DFT results

Co6 Ge6 Zr1 (space group P6/mmm, no. 191), +3% biaxial strain in the (0001) plane, other dimensions held
functional: PBE
electronic DOS in a window of about ±0.4 eV centered on the Fermi energy: 0.824 states/eV per atom
ΔE vs. the undeformed cell: 25.07 meV atom⁻¹
average in-plane stress (σ_xx + σ_yy)/2 (tensile > 0): 9.335 GPa

Al4SbP3 (space group P-43m), -1% uniaxial strain along [001]
functional: PBEsol
lowest optical phonon frequency at Γ (imaginary shown as negative): 94.02 cm⁻¹

calcite-type ScBO3 (space group R-3c)
functional: PBE
unit-cell parameter a: 4.792 Å
c: 15.46 Å
density ρ: 3.363 g/cc
average distance from each atom to its closest neighbor: 1.538 Å
expt.: a = 4.75, c = 15.27 Å (calcite type), density 3.47 g/cm³ (calcite, X-ray)

Hg1 S2 Se2 Si1 Zn1 (space group P-4, no. 81), +3% biaxial strain in the (110) plane, other dimensions held
functional: optB86b-vdW
effective mass of electrons: 0.19 m_e

Ge2 Nb1 O6 Zr1 (space group Amm2, no. 38)
functional: MACE-MPA-0 (machine-learned potential)
remark: without LO-TO splitting
top zone-centre optical mode: 648 cm⁻¹

Ba1 Cd10 La1 (space group Pmmm, no. 47)
functional: PET-MAD-S 1.6 (machine-learned potential)
remark: without LO-TO splitting
top zone-centre optical mode: 149 cm⁻¹

rutile germanium dioxide, +1.5% biaxial strain in the (001) plane
functional: PBE
remark: doubtful
static k value: 17.3
expt.: unstrained GeO2 (P42/mnm): static permittivity 14.5 (single crystal, in the basal plane, infrared reflectance)

SiC (silicon carbide) (space group Cm, no. 8), +0.8% uniaxial strain along [010]
functional: PBE
average volume per atom: 11.1 Å³ per atom
expt.: unstrained SiC (24-layer polytype, R3m): volume 10.37 Å³/atom (diffraction)

Ag1 Cu2 Rh1 (space group Pmm2, no. 25)
functional: PBEsol
enthalpy of formation: 0.18 eV atom⁻¹

K1 La1 O6 Zr2 (space group Pmm2, no. 25)
functional: SevenNet-l3i5 (machine-learned potential)
average volume per atom: 14.8 Å³ per atom

ordered Zr0.5Ti0.5N (space group P4/mmm, no. 123), -2.4% biaxial strain in the (001) plane
functional: LAK
theoretical energy gap: 0.00 eV

InGaAsSb (space group Pm), -1.5% biaxial strain in the (010) plane
functional: PBEsol
ΔE vs. the undeformed cell: 4.279 meV atom⁻¹
average in-plane stress (σ_xx + σ_yy)/2 (tensile > 0): -1.552 GPa

L11 CoPt
functional: MACE-MPA-0 (machine-learned potential)
average volume per atom: 13.7 Å³ per atom
expt.: CoPt (P4/mmm): volume 13.34 Å³/atom (diffraction)

Al2 Ga1 N3 (space group P3m1, no. 156)
functional: PBEsol
static k value: 9.1

TaVNb2S8, sheet, -1.2% biaxial strain in its plane
functional: PBE
electronic DOS in a window of about ±0.2 eV centered on the Fermi energy: 0.570 states/eV per atom
largest local spin magnetic moment μ_spin: 1.009 μ_B
ΔE vs. the undeformed cell: 2.962 meV atom⁻¹
average in-plane stress (tensile positive): -1.177 N/m

Hf1 O8 Ti2 Zr1 (space group Pm, no. 6)
functional: PBE
unit-cell parameter a: 6.238 Å
cell length b: 3.896 Å
c: 9.381 Å
density ρ: 3.595 g/cc
average distance from each atom to its closest neighbor: 1.897 Å
lattice angle β of the conventional cell: 91.37 deg

Co3 Ni1 Si4 (space group R3, no. 146)
functional: LDA
electronic DOS in a window of about ±0.2 eV centered on the Fermi energy: 0.387 states/eV per atom

Ag3NbSe4 (space group P-43m)
functional: HSE06
theoretical energy gap: 2.20 eV

As2 C1 Ca2 Sc2 (space group P-6m2, no. 187), +2.4% uniaxial strain along [0001]
functional: PBEsol
average volume per atom: 22.9 Å³ per atom

S5 Se1 W3, 2D slab
functional: PBEsol
unit-cell parameter a: 3.166 Å
cell length b: 16.44 Å
average distance from each atom to its closest neighbor: 2.411 Å
z_max − z_min of the atomic positions: 3.312 Å

MnAuNiIn (space group P42/mmc)
functional: PET-OMat-S (machine-learned potential)
average volume per atom: 16.0 Å³ per atom

Al1 B3 N3 P1 (space group Cm, no. 8)
functional: PBE
remark: doubtful: it includes the strain energy of another functional's geometry
enthalpy of formation: -0.62 eV atom⁻¹

ordered In0.75Ga0.25S (space group P3m1, no. 156)
functional: PBE+D3(BJ)
average volume per atom: 25.1 Å³ per atom

Ca2 O6 Ru1 Zr1 (space group I4/m, no. 87), at 1.5 GPa
functional: PBEsol
electronic DOS in a window of about ±0.2 eV centered on the Fermi energy: 0.271 states/eV per atom
DOS spin polarization near E_F: -96.60 %
largest local spin magnetic moment μ_spin: 1.387 μ_B